Simulation summary

Mg3In2Si3O12 (space group #230) was studied in HSE, where its volume equals 10.6 Å³/atom.
Within GGA-PBE, Na2CrF4 (space group #14) is found to have a volume of 13.6 Å³/atom. In experiments on it, the volume is 12.92 Å³/atom (diffraction).
Within r²SCAN, ordered In0.5Ga0.5N (space group #122) is found to have a volume of 13.3 Å³/atom.
LaVO4 (lanthanum vanadate) (space group #63) was studied in r²SCAN, where its volume equals 15.0 Å³/atom. Experiment gives LaVO4 (P21/c) a volume of 13.91 Å³/atom (diffraction).